Co$_3$Pt$_5$(110) slab (P4/mmm), 7.6-Å-thick slab by HSEsol (remark: doubtful: the cells may be in different spin or electronic states, so their differences needn't come from the stated change) -> net moment 1.10 μB per atom
B20 MnSi (P2$_1$3) by DFT (PBEsol) -> net moment 0.46 μB per atom [expt.: saturation moment per atom 0.2 μB (cubic B20, single crystal, SQUID magnetometry)]
CrZn$_4$, (110) thin film, roughly 13 Å in thickness, a {210} face of the cubic parent, outermost zinc substituted with copper by HSE06 hybrid DFT -> net moment 0.83 μB per atom
Fe$_2$Co$_3$, (0001) thin film, roughly 8 Å in thickness, corresponding to a {111} face of the cubic parent by optB88-vdW -> net moment 2.10 μB per atom
Co2Pd3Ni4 (C2/m), (001) surface, 16.5 Å film by r2SCAN meta-GGA -> net moment 0.90 μB per atom
TiNi$_8$(101) slab (I4/mmm), 12.7-Å-thick slab by r2SCAN meta-GGA -> net moment 0.40 μB per atom
CuCo$_2$As$_2$O$_8$ (P-1) by HISS -> net moment 0.54 μB per atom
tetragonal CoMoO6Sr2 by r2SCAN+rVV10 -> net moment 0.30 μB per atom
MoVPt$_2$Se$_8$ (P2), 2D sheet, 2-layer by HSE06 hybrid DFT -> net moment 0.08 μB per atom
FePd$_4$CoPt$_3$ (Cm) by DFT (PBEsol) -> net moment 0.79 μB per atom
UPtSn (P-62m) by r2SCAN meta-GGA -> net moment 0.98 μB per atom
Co$_2$Ge (Pnma) by HSE06 hybrid DFT -> net moment 0.88 μB per atom